At the PBE level, the I_Li^0 defect in LiGaAsI (R3m) (supercell size: 28 atoms) shows a calculated widest gap near the Fermi level of 0.621 eV and a calculated gap between filled and empty levels of 0.621 eV.

At the PBE level, the Mo_Ta defect in beta-TaNO (1 in every 8 substituted) shows a substitution energy of 3.28 eV.

At the PBE level, the (1 1 0) facet of CsKMnH6 (F-43m) (6.0 Å slab) shows a largest spin moment on one atom of 2.837 μB.

In experiments on MnGa2S4 (I-4), a = 5.46 Å (single crystal, X-ray diffraction). At the PBE level, defect chalcopyrite MnGa2S4 shows a lattice constant a of 5.483 Å and a lattice constant c of 10.47 Å.

At the PBEsol level, Mg3Zn3S2Se3Te (Pm) shows a hole mass (harmonic mean over directions) of 0.416 m_e and an energy of mixing from Zn6S2Se3Te and Mg6S2Se3Te in the Pm structure of 13.61 meV/atom.

At the revPBE+D3(BJ) level, the (11-20) facet of GaAlSb2 (R3m) (6.5 Å slab) shows a work function of 4.54 eV.

According to PBE, a neutral P vacancy in zinc-blende GaP (F-43m) (32-atom cell) has a mean outward shift of the defect site's first shell of neighbours of -0.164 Å and a largest shift of a host atom of 0.164 Å.

According to SevenNet-0 (machine-learned potential), the (11-20) facet of ferroelectric LiNbO3 (7.6 Å slab) has a surface energy of 0.94 J/m².

According to HSE06@PBE, an isolated sheet of WMoSe2Te2 (remark: doubtful) has an electron affinity of 3.79 eV.

At the rSCAN level, the Fe_Co defect in CsCl-type CoSi (Pm-3m) (1 in every 16 substituted) shows a density of states within about 0.4 eV of the Fermi level of 0.251 states/eV per atom, a spin polarisation near the Fermi level of -11.37 % and a largest spin moment on one atom of 1.282 μB.

According to WC, the (0 0 1) facet of ε-FeSi-type NiSi (11.2 Å slab) (remark: doubtful: it includes the strain energy of another functional's geometry) has a surface energy of 1.17 J/m².

According to PBEsol, the V_O^0 defect (site 4 of 5) in Y2GeSiO7 (Cm) (relative to the pure elements, supercell of 33 atoms) has a formation energy of 4.08 eV.

According to rev-vdW-DF2, WMoO6 (Amm2) has a lattice constant a of 3.763 Å, a lattice constant b of 3.778 Å, a lattice constant c of 14.32 Å, a density of 6.128 g/cm³, a mean distance to the nearest neighbour of 1.812 Å and a mean spacing of the layers of 7.162 Å.

At the PBE level, a (11-20)-oriented film of ScB2 (approximately 11 Å thick, with Hf on the outermost Sc sites) shows a density of states within about 0.2 eV of the Fermi level of 0.420 states/eV per atom.

According to PBE, InGa3P2As2 (Fmm2) has a shear modulus (Hill average) of 39.99 GPa, a Young's modulus (Hill average) of 99.33 GPa, an energy of mixing from In2PAs and Ga2PAs in the P-4m2 structure of 11.92 meV/atom, a Poisson's ratio (Hill average) of 0.242, a Vickers hardness (empirical estimate) of 6.039 GPa and a longitudinal speed of sound in a polycrystal of 4.988 km/s.

At the PBEsol level, ScNi4N5 (P4/mmm) shows a density of states within about 0.4 eV of the Fermi level of 0.948 states/eV per atom, a spin polarisation near the Fermi level of -1.84 % and a largest spin moment on one atom of 0.115 μB.